Calculated properties

Calculations on C4H10Te [P1] with MS-PBEl (remark: doubtful: it includes the strain energy of another functional's geometry) yield an enthalpy of formation of -0.11 eV atom⁻¹. With PBEsol, we obtain for orthorhombic Co-Fe compound CoFe$_2$ [Cmcm] (remark: doubtful) a bulk modulus B of 285 GPa. With PET-OMat-S (machine-learned potential), we obtain for tetragonal Nb-Cr-Mo compound NbCr$_4$Mo$_5$ [P4/mmm] a second-order elastic constant C$_{44}$ of 75.87 GPa, a VRH Poisson's ratio of 0.324, a longitudinal sound velocity v$_l$ (polycrystalline) of 6.250 km/s, a transverse sound velocity v$_t$ of the polycrystalline aggregate of 3.192 km/s and a θ$_D$^el of 437.6 K. Calculations on NbNi7 [Fm-3m] with SevenNet-0 (machine-learned potential) yield an enthalpy of formation of -0.15 eV atom⁻¹. With BEEF-vdW, we obtain for rhombohedral Ti-Al-Cu compound TiAlCu$_3$ [R3m] (R3m site ordering, fraction of unlike pairs = 57%) a density of states N(E) averaged over approximately E$_F$ ± 0.4 eV of 0.687 states/eV per atom, a spin polarisation in the vicinity of the Fermi level of 10.28 % and a largest single-site spin moment (m$_{max}$) of 0.209 μ_B. Calculations on Ta2N [P-31m] (+1.2% uniaxial strain along [1-100]) with r²SCAN+SOC yield a V/N of 13.3 Å³/atom. With r2SCAN, we obtain for AgBC4N4 [P-43m] (-0.8% uniaxial strain along [001]) (remark: doubtful) a m$_h$* (harmonic average over directions) of 4.556 m0. With r2SCAN, we obtain for orthorhombic lanthanum ferrite [Imma] (-0.8% equibiaxial strain in (001)) a V/N of 12.1 Å³/atom. Experimentally, unstrained LaFeO3 (Pnma) has a volume of 12.14 Å³/atom (275 K, diffraction). With PBEsol, we obtain for Co3Sb [Pm-3m] a density of states N(E) averaged over approximately E$_F$ ± 0.2 eV of 1.304 states/eV per atom, an avg. Fermi velocity v$_F$ of 1.441 10⁵ m/s, an isotropic shear modulus μ (Hill approximation) of 122.1 GPa, an aggregate Young's modulus Y (VRH) of 310.1 GPa, a second-order elastic constant C$_{11}$ of 350.1 GPa and a second-order elastic constant C$_{12}$ of 162.6 GPa. With PBEsol, we obtain for hexagonal Nb-Ru compound NbRu$_3$ [P6$_3$/mmc] a bulk modulus B of 294 GPa. Calculations on hexagonal nickel silicide Ni$_7$Si [P$\bar{6}$m2] with PBEsol yield a density of states N(E) averaged over approximately E$_F$ ± 0.2 eV of 1.522 states/eV per atom, a spin polarisation in the vicinity of the Fermi level of -57.93 %, a largest single-site spin moment (m$_{max}$) of 0.498 μ_B, a MCA energy (positive for easy-axis anisotropy) of 0.001 meV per atom, a K$_{MCA}$ (> 0 for an easy axis) of 0.019 MJ/m³ and an orbital moment of the most magnetic element of 0.025 μ_B. With HSE06, we obtain for CdAl2C [P63/mmc] a calculated E$_g$ of 0.00 eV. With EV93, we obtain for triclinic C$_{16}$H$_8$N$_2$ [P$\bar{1}$] a m$_e$* of 2.74 m0. Calculations on hexagonal Hf-Ni compound Hf$_4$Ni$_3$ [P6/mmm] with r2SCAN yield a V/N of 16.2 Å³/atom. Calculations on trigonal MgCd$_5$S$_4$Te$_2$ [P3m1] with r2SCAN yield a m$_h$* (harmonic average over directions) of 0.325 m0, an isotropic shear modulus μ (Hill approximation) of 15.48 GPa, an aggregate Young's modulus Y (VRH) of 42.21 GPa, a second-order elastic constant C$_{11}$ of 73.20 GPa and a second-order elastic constant C$_{12}$ of 42.43 GPa. Calculations on tetragonal Ni-Au-Zn compound Ni$_2$AuZn [I4/mmm] with r²SCAN-L yield an avg. Fermi velocity v$_F$ of 3.009 10⁵ m/s.